CsCu2I3 (Cmcm) (+2.25% biaxial strain in the (010) plane) was studied in r²SCAN, where its average volume per atom equals 37.1 Å³/atom. Experiment gives unstrained CsCu2I3 (Cmcm) a volume of 35.30 Å³/atom (diffraction). Pb2NbTiO6 (P4mm) was studied in LAK, where its average volume per atom equals 13.4 Å³/atom. Within SevenNet-0 (machine-learned potential), cubic gallium nitride (pressure: 8 GPa) is found to have an average volume per atom of 11.3 Å³/atom. Experimentally, GaN (P63mc) at ambient pressure has a volume of 11.52 Å³/atom (diffraction). Within PET-OMat-S (machine-learned potential), Al<sub>9</sub>CuAg<sub>2</sub> (P4/mmm) is found to have an average volume per atom of 16.3 Å³/atom. wurtzite indium phosphide (-2% isotropic strain within the (11-20) plane) was studied in PET-OMat-S+D3(BJ) (machine-learned potential), where its average volume per atom equals 25.0 Å³/atom. In the lab, unstrained InP (F-43m) shows a volume of 25.03 Å³/atom (diffraction). Within r²SCAN, NbTaS<sub>5</sub> (P2<sub>1</sub>/m) is found to have an average volume per atom of 29.0 Å³/atom. Within rSCAN, Tl<sub>3</sub>Lu (Pm-3m) is found to have an average volume per atom of 25.7 Å³/atom. As measured, it has a volume of 24.94 Å³/atom (diffraction). barium cuprate (Pmma) was studied in r²SCAN, where its average volume per atom equals 15.9 Å³/atom. Within r²SCAN, Ti<sub>7</sub>ZrN<sub>4</sub> (Amm2) (-2% uniaxial strain parallel to [001]) is found to have an average volume per atom of 12.6 Å³/atom. SnSi<sub>2</sub>O<sub>6</sub> (C222) (pressure: 4 GPa) was studied in rev-vdW-DF2, where its average volume per atom equals 15.4 Å³/atom. Within RPBE, CaCsI<sub>2</sub>Br (Pmmm) (-2% isotropic strain within the (001) plane) is found to have an average volume per atom of 47.0 Å³/atom. InLaN<sub>2</sub> (P4/mmm) (pressure: 6 GPa) was studied in r²SCAN+rVV10, where its average volume per atom equals 15.3 Å³/atom. Au<sub>3</sub>RbSe<sub>2</sub> (P-3m1) was studied in PBEsol, where its average volume per atom equals 28.0 Å³/atom. In the lab, Au3RbSe2 (P-3m1) shows a volume of 28.17 Å³/atom (diffraction). ZrZnY<sub>2</sub>O<sub>6</sub> (P2<sub>1</sub>/c) was studied in PBE, where its average volume per atom equals 12.6 Å³/atom. LiCo<sub>4</sub>PBi<sub>2</sub> (P4/mmm) was studied in PET-OMat-S (machine-learned potential), where its average volume per atom equals 19.7 Å³/atom. Ru3IrO8 (P2/m) was studied in GFN1-xTB (tight binding), where its average volume per atom equals 10.8 Å³/atom. Within LDA, L12 yttrium trialuminide is found to have an average volume per atom of 18.2 Å³/atom. MoSTe (R3m) was studied in optB88-vdW, where its average volume per atom equals 22.0 Å³/atom. Within PET-MAD-S 1.6 (machine-learned potential), Hg<sub>2</sub>AsI (R3m) (+1.6% isotropic strain within the (0001) plane) is found to have an average volume per atom of 35.1 Å³/atom. Within PBEsol, InB<sub>2</sub>N<sub>2</sub>P (Imm2) is found to have an average volume per atom of 16.4 Å³/atom. Pt<sub>3</sub>PdSiGe<sub>3</sub> (Pm) (-0.8% isotropic strain within the (010) plane) was studied in PBEsol, where its average volume per atom equals 15.7 Å³/atom. TiHf<sub>2</sub>CN<sub>2</sub> (I4mm) was studied in PBEsol, where its average volume per atom equals 11.0 Å³/atom. Within PBEsol, lonsdaleite germanium (+2.4% isotropic strain within the (0001) plane) is found to have an average volume per atom of 23.9 Å³/atom. In the lab, unstrained Ge (Fd-3m) shows a volume of 22.63 Å³/atom (diffraction). In<sub>2</sub>BP<sub>3</sub> (P3m1) was studied in PBEsol, where its average volume per atom equals 20.6 Å³/atom.